Computed values

crystal & symmetry & case & functional & remark & result & measured \\
\hline
SrLaAgCu & F-43m & on the lattice of CaLaAgCu & PBEsol & - & computed band-gap energy 0.00 eV & - \\
AlPbTe$_3$ (aluminum lead telluride) & P-31m, #162 & - & HSE06 & - & computed band-gap energy 0.00 eV & - \\
Be$_2$Zn$_4$Se$_4$STe & P1, #1 & - & DD-r²SCANH & - & computed min. direct gap 3.199 eV & - \\
GaAl$_3$P$_3$As & Pmm2, #25 & - & OFR2 & - & formation energy from the elements -0.58 eV/atom & - \\
Al$_3$B$_2$Sb$_5$ & R3m, #160 & - & PET-MAD-S 1.6 (machine-learned potential) & doubtful: the k-mesh, or the interpolation on it, may be too coarse & κ$_{ph}$ ∥ c at 300 K 21.16 W/(m K) & - \\
Y5SbP4 & Immm & - & HSE06 & - & cell volume per atom 24.1 A^3/atom & - \\
Cs$_2$SrMg$_2$S$_4$ (cesium strontium magnesium sulfide) & C2/m, #12 & - & HSE06 & - & computed min. direct gap 3.746 eV & - \\
YScIn$_2$N$_4$ (yttrium scandium indium nitride) & R3m, #160 & -3% [0001] uniaxial strain & HSE06 & - & computed min. direct gap 2.672 eV & - \\
Ti-W compound TiW$_6$ & R-3m, #166 & - & r²SCAN & - & cell parameter a 4.469 angstrom; unit-cell edge length c 19.22 angstrom; theoretical density 17.25 g/cm3; mean nearest-neighbour distance 2.714 angstrom & - \\
Sn$_3$Be$_3$Se$_4$Te$_2$ & P3m1, #156 & - & r²SCAN & - & formation energy from the elements -0.38 eV/atom & - \\
BaAu$_2$SiTe$_3$Se & P1, #1 & +1.6% [100] uniaxial strain & r²SCAN & - & cell volume per atom 32.5 A^3/atom & - \\
Cu & R-3m & - & LDA & - & cell volume per atom 10.9 A^3/atom & Cu (Fm-3m): volume = 11.49 Å³/atom (180 K, diffraction) \\